Crystal	Space group	System	experiment	Method	Calculated band gap [eV]
AgPtY	Cmcm, No. 63	-	-	DFT-PBEsol	0.0
SrAl$_{2}$S$_{4}$ (strontium thioaluminate)	I422, No. 97	-	-	PBEsol+D3(BJ)	3.5
Cd$_{7}$S$_{2}$Se$_{2}$Te$_{3}$	C2/m, No. 12	-	-	hybrid DFT (HSE06)	0.0
AlC$_{2}$F$_{4}$Lu$_{3}$	Cm, No. 8	at the lattice parameters of Lu$_{3}$ScC$_{2}$F$_{4}$	-	hybrid DFT (HSE06)	2.2
AuCu$_{2}$Zn	Pmmm, No. 47	-	-	DFT (r2SCAN)	0.0
HfPt2Se3Te3	P3m1	-	-	BEEF-vdW	0.0
InLiPd$_{2}$	Fm$\bar{3}$m, No. 225	-	-	OFR2	0.0
PbFCl-type lanthanum fluoride sulfide	-	-	band gap 2.71 eV (powder, diffuse reflectance)	hybrid DFT (HSE06)	2.3
CaCd$_{2}$Cs$_{2}$S$_{4}$	C2/m, No. 12	-1.2% axial strain in the [100] direction	-	HISS+SOC	3.5
PdNiP	P-62m	-	-	HSEsol	0.0
GeNa$_{2}$S$_{3}$TeZn	Cm, No. 8	-	-	DD-r2SCANH	2.3
BaCaO2	Pmma, No. 51	-	-	hybrid DFT (HSE06)	3.7
Li5CuO2Te	P4/mmm	-	-	GW (G0W0@HSE06)	3.0
AgAlSe$_{2}$ (silver aluminum diselenide)	P$\bar{4}$m2, No. 115	(001)-plane biaxial strain: -1.5%	unstrained AgAlSe2 (I-42d): band gap 2.5 eV	RS-DDH	1.8
CdF$_{6}$Si	R$\bar{3}$, No. 148	at the lattice parameters of HgSiF$_{6}$	-	HLE16	7.2
BeS$_{5}$Zn$_{4}$	I$\bar{4}$m2, No. 119	(001) in-plane biaxial strain of +2.4%, no out-of-plane cell relaxation	-	hybrid DFT (HSE06)	3.5